## vacancy-ordered double perovskite Cs2PbCl6 (space group Fm-3m)
GGA-PBE results
volume: 35.3 A^3/atom
measured: volume = 31.57 Å³/atom (diffraction)

## zinc-blende InP, under biaxial strain of +1% in the (001) plane
GGA-PBE results
volume: 26.7 A^3/atom
measured: unstrained InP (F-43m): volume = 25.41 Å³/atom (diffraction)

## PdCo2Si6 (space group P-3m1), under biaxial strain of -4.5% in the (10-10) plane
PET-OMAD-S (machine-learned potential) results
volume: 13.0 A^3/atom

## HfZrTiSiO8 (space group P2), under biaxial strain of +2% in the (100) plane
MACE-MPA-0+D3(BJ) (machine-learned potential) results
volume: 12.3 A^3/atom

## Pd (space group Fm-3m)
WC results
volume: 14.5 A^3/atom
measured: volume = 14.75 Å³/atom (diffraction)

## MoV3S8 (space group C2/m)
GGA-PBEsol results
volume: 15.6 A^3/atom

## In2GaAlO6 (space group P-6m2), -3% biaxial strain in the (0001) plane
MACE-MPA-0 (machine-learned potential) results
volume: 11.2 A^3/atom

## InGa3TeSe3 (space group P3m1), +3% biaxial strain in the (0001) plane
PBE+D3(BJ) results
volume: 27.9 A^3/atom

## TiMo (space group Pm-3m)
GGA-PBE results
volume: 15.9 A^3/atom

## Sc5InAlN7 (space group Cm), under biaxial strain of -0.8% in the (001) plane
GGA-PBEsol results
volume: 10.9 A^3/atom

## NbMoSe4 (space group P-6m2)
PBE+D3(BJ) results
volume: 20.4 A^3/atom

## Sc5Al3N8 (space group R-3m)
r²SCAN results
volume: 10.3 A^3/atom